Calculated properties

Experiment gives I6TeTl2 (P21/c) a volume of 40.12 Å³/atom (diffraction). HSE06+D3 gives I6TeTl2 in P21/c a volume per atom of 38.3 Å^3/atom. GGA-PBE gives CrB-type SiY a volume per atom of 21.7 Å^3/atom. Experimentally, AuIn2 (Fm-3m) has a volume of 22.91 Å³/atom (diffraction). PBE0 gives AuIn2 in Fm-3m a volume per atom of 23.6 Å^3/atom. In experiments on Cu2InMn (Fm-3m), the volume is 14.80 Å³/atom (diffraction). DFT-LDA gives full-Heusler Cu2InMn a volume per atom of 13.5 Å^3/atom. In experiments on B4U (P4/mbm), the volume is 9.97 Å³/atom (diffraction). MACE-MPA-0 (a learned potential that was trained on PBE), at its own relaxed structure and not DFT's gives B4U in P4/mbm a volume per atom of 9.9 Å^3/atom. When In4Te3 (Pnnm) is measured, the volume is 31.62 Å³/atom (diffraction). r2SCAN+D3 gives In4Te3 in Pnnm a volume per atom of 32.2 Å^3/atom. As measured, Mn3Si (Fm-3m) has a volume of 11.67 Å³/atom (diffraction). r2SCANh predicts that Mn3Si in Fm-3m has a volume per atom of 13.9 Å^3/atom. In experiments on MnPd (Pm-3m), the volume is 15.63 Å³/atom (diffraction). r2SCANh predicts that MnPd in Pm-3m has a volume per atom of 14.9 Å^3/atom. When Mn2O3 (Pbca) is measured, the volume is 10.43 Å³/atom (diffraction). HSE06 hybrid DFT gives Mn2O3 in Pbca a volume per atom of 10.4 Å^3/atom. revPBE+D3 predicts that La2O6S in C2/c has a volume per atom of 13.8 Å^3/atom. In the lab, LiO4Ti2 (Fd-3m) shows a volume of 10.55 Å³/atom (diffraction). BLYP predicts that spinel LiO4Ti2 has a volume per atom of 11.1 Å^3/atom. Experimentally, KY(TeO3)2 (Pnma) has a volume of 17.39 Å³/atom (298 K, diffraction). HSE06 hybrid DFT predicts that KY(TeO3)2 in Pnma has a volume per atom of 18.2 Å^3/atom. In the lab, B2Mg (P6/mmm) shows a volume of 9.68 Å³/atom (diffraction). PET-OMat (a learned potential that was trained on PBE), at its own relaxed structure and not DFT's gives AlB2-type B2Mg in P6/mmm a volume per atom of 9.6 Å^3/atom. rev-vdW-DF2 predicts that cubic perovskite CaCl3Cs in Pm-3m has a volume per atom of 31.0 Å^3/atom. Experiment gives Be2C (Fm-3m) a volume of 6.77 Å³/atom (diffraction). revTPSS predicts that Be2C in Fm-3m has a volume per atom of 6.8 Å^3/atom. AM05 gives LaAl in Cmcm a volume per atom of 25.5 Å^3/atom. As measured, Cr2O4Zn (Fd-3m) has a volume of 10.32 Å³/atom (298 K, diffraction). DFT-LDA predicts that Cr2O4Zn in Fd-3m has a volume per atom of 9.7 Å^3/atom. optB88-vdW predicts that BaV2O6·H2O in P212121 has a volume per atom of 13.6 Å^3/atom. As measured, ClTl (Pm-3m) has a volume of 29.68 Å³/atom (diffraction). HSE06 hybrid DFT gives CsCl-type ClTl a volume per atom of 29.2 Å^3/atom. As measured, GaMo4S8 (F-43m) has a volume of 17.77 Å³/atom (diffraction). BEEF-vdW gives cubic GaMo4S8 a volume per atom of 18.4 Å^3/atom. When F3Sb (Ama2) is measured, the volume is 16.76 Å³/atom (diffraction). revPBE+D3 gives F3Sb in Ama2 a volume per atom of 17.0 Å^3/atom. Measurements on Lu (P63/mmc) find a volume of 29.50 Å³/atom (diffraction). RPBE predicts that Lu in P63/mmc has a volume per atom of 30.4 Å^3/atom. Experiment gives ClNa (Fm-3m) a volume of 22.43 Å³/atom (diffraction). GGA-PBE predicts that rock-salt ClNa has a volume per atom of 23.1 Å^3/atom. Experimentally, ISbTe (C2/m) has a volume of 34.63 Å³/atom (diffraction). MS2 gives ISbTe in C2/m a volume per atom of 36.3 Å^3/atom.